Calculated properties

Bi3SbSe3Te3 (Cm) by PBEsol -> cell volume per atom 30.2 A^3/atom
MgKSb (#129), -4.5% isotropic strain within the (001) plane by PW91 (remark: doubtful: the result may have an error that comes from the set-up or the analysis) -> electron band mass 0.22 m_0
NbScN2O (#65), +1% strain applied along the [010] axis by HSEsol -> computed band gap Eg 2.18 eV
SiGe3O8 (Immm), +3% biaxial strain in the (001) plane, other dimensions held by GLLB-SC -> computed band gap Eg 3.34 eV
TiMoSe4 (P-6m2) by rev-vdW-DF2 -> cell volume per atom 21.2 A^3/atom
wurtzite GaAs (P63mc) by PBE -> cell volume per atom 23.7 A^3/atom; vs measured: GaAs (F-43m): volume 22.59 Å³/atom (diffraction)
Ba2ZrSnO6 (Fm-3m) by PBEsol -> computed band gap Eg 4.10 eV; vs measured: BaZr0.5Sn0.5O3 (alloy, Pm-3m): band gap 4.2 eV (UV-vis diffuse reflectance at room temperature)
In4NPAs2 (#8), +2.4% biaxial strain in (001), no Poisson relaxation by PET-OMAD-S (machine-learned potential) -> ΔE vs. the undeformed cell 12.21 meV per atom, mean in-plane normal stress in the tension-positive convention 3.234 GPa
Hf2CN (#12), ordered, space group C2/m by PET-OMAD-S (machine-learned potential) -> cell volume per atom 11.9 A^3/atom
SrO (#129) by LDA -> electron band mass 0.36 m_0; vs measured: SrO (Fm-3m): electron mass 0.77 m_e (polaron, Hall mobility)
HgMn2S3 (#44), antiferromagnetic order between adjacent (001) planes by PBE -> maximum local spin moment 4.120 Bohr magnetons, energy relative to the FM-initialized state -163.4 meV per Mn atom
Sn2VSc (#31), antiferromagnetic order between adjacent (001) planes by r²SCAN -> magnetic moment per atom 0.00 μ_B/atom
Cd4S3Se (#215), +2% strain applied along the [110] axis by GLLB-SC -> computed band gap Eg 1.87 eV
Ge2SSe (#166) by r²SCAN+rVV10 (remark: without LO-TO splitting) -> highest phonon wavenumber at q = 0 (without LO–TO splitting) 201 cm^-1
TiHf2CN2 (#44), +0.75% isotropic strain within the (001) plane by SevenNet-0 (machine-learned potential) -> ΔE vs. the undeformed cell 1.746 meV per atom, mean in-plane normal stress in the tension-positive convention 3.280 GPa
TiSi2O6 (C222), -2.25% biaxial strain in the (100) plane by optB88-vdW (remark: doubtful) -> electron band mass 3.00 m_0
GaAl2P3 (Cmc21), Cmc21 order with 56% unlike pairs by PBE+D3 (remark: doubtful: it includes the strain energy of another functional's geometry) -> heat of formation -0.60 eV/atom
Zr4Mn3CaO12 (#204) by r²SCAN -> maximum local spin moment 4.520 Bohr magnetons
In2GaBP4 (#6), applied [010]–[001] shear of +1.5% by HSE06@PBE -> computed band gap Eg 0.81 eV
L10 ZnPd, +1.6% axial strain along [001] at fixed cross-section by PBEsol -> lowest Γ-point phonon frequency excluding acoustic modes (imaginary reported as negative) 169.6 cm^-1
S (#154), P = 4.5 GPa by PBEsol -> cell volume per atom 18.4 A^3/atom; vs measured: S (Fddd) at ambient pressure: volume 25.32 Å³/atom (diffraction)
NbLiO3 (#12), -0.75% isotropic strain within the (010) plane by LDA (remark: doubtful) -> electron band mass 3.53 m_0
AlScYN3 (#156), lattice fixed to that of YScGaN3 by B3LYP -> computed smallest valence-to-conduction band gap at the same k-point 3.192 eV
Cu2O (#224) by PBEsol -> Poisson's ratio (Voigt–Reuss–Hill average) 0.480, longitudinal sound speed in the polycrystalline material 4.679 km/s, transverse sound velocity vt of the polycrystalline aggregate 0.918 km/s, Debye temperature ΘD from the average sound velocity 134.5 K; vs measured: Poisson's ratio 0.453 (Cu2O type, 293 K, Hill average from single-crystal elastic constants, ultrasonic pulse), longitudinal speed of sound 4.5 km/s (single crystal), Debye temperature 188 K
Ti2HfC3 (#139) by MACE-MPA-0 (machine-learned potential) -> Hill-averaged shear modulus GH 192.1 GPa, VRH Young's modulus 456.7 GPa, second-order elastic constant C11 491.7 GPa, second-order elastic constant C12 139.5 GPa, second-order elastic constant C13 94.03 GPa, second-order elastic constant C33 561.3 GPa
GeGaSbSe4, sheet by PBEsol -> conduction band minimum below the vacuum level 4.83 eV
ZnCaO2 (#115) by PBEsol -> lowest Γ-point phonon frequency excluding acoustic modes (imaginary reported as negative) 185.6 cm^-1
CuInTe2 (I-42d) by PBEsol -> cell volume per atom 29.4 A^3/atom; vs measured: volume 29.33 Å³/atom (diffraction)
Ti2CaSrO6 (#99) by r²SCAN -> electron band mass 0.61 m_0
RbLiTa2O6 (R32), at 10 GPa by PBEsol -> computed band gap Eg 2.48 eV
GeSb2S4, freestanding sheet by PW91 (remark: doubtful) -> conduction band minimum below the vacuum level 5.01 eV
TaLa3O7 (#65) by PBE -> computed smallest valence-to-conduction band gap at the same k-point 3.709 eV; vs measured: TaLa3O7 (orthorhombic weberite, Cmcm): band gap 4.6 eV